First-principles data

1. orthorhombic Na$_5$(C$_2$)(CN)(CN$_2$) (space group #44): r²SCAN total magnetic moment per atom 0.00 μB per atom
2. monoclinic vanadium(III) oxide hydroxide (space group #14): r²SCAN+rVV10 atomic volume 8.1 Å^3/atom
3. cubic Ba$_3$InO$_4$Cl (space group #215): r²SCANh calculated lowest direct bandgap 3.88 eV, ρ$_{calc}$ 5.14 g/cm^3, energy relative to competing phases 218 meV per atom
4. cubic lanthanum manganese oxide (space group #221): r²SCAN incompressibility 194 GPa [measured: LaMnO3 (Pnma): bulk modulus = 97 GPa (XRD equation of state)]